First-principles data

Al4AsSb3 (P3m1) by PET-OMat-S (machine-learned potential) => bulk modulus 51 GPa
Na2YScSeS3 (Pm, no. 6) by GGA-PBEsol (remark: doubtful) => mean electron mass 0.61 m_e
Li3Cl2At (Imm2, no. 44) by r²SCAN+D3(BJ) => mean electronic relative permittivity 2.904, long-wavelength refractive index (mean over directions) 1.704
K2Li4LaAcAs4 (C2/m, no. 12), +1% biaxial strain in the (001) plane, other dimensions held by r²SCAN => mean distance to the nearest neighbour 2.836 Å, shortest distance from La to its first shell of neighbours 3.184 Å, longest distance from La to its first shell of neighbours 3.410 Å
CaSc2AlO (P4/mmm) by LDA => volume 17.3 Å³/atom
BaSrICl3 (R3m, no. 160) by HSE06 => mean electron mass 0.37 m_e
Au4Ag2ZnCd (I4/mmm, no. 139) by HSE06 => density of states within about 0.2 eV of the Fermi level 0.217 states/eV per atom
Te2AsPSe (C2/m, no. 12) by SCAN+rVV10 => hole mass (harmonic mean over directions) 0.256 m_e
BaCaIrAgN (Imma, no. 74), +1% biaxial strain in the (001) plane by r²SCAN => volume 22.6 Å³/atom
VCuAl (P4/nmm) by r²SCAN-L => density of states within about 0.2 eV of the Fermi level 0.491 states/eV per atom
LaRhIn2 (Cmcm, no. 63) by r²SCAN => volume 23.2 Å³/atom; vs measured: volume = 22.85 Å³/atom (diffraction)
chalcopyrite zinc tin phosphide (I-42d, no. 122) by mBJ => calculated band gap 1.65 eV; vs measured: band gap = 1.66 eV (chalcopyrite, at Γ)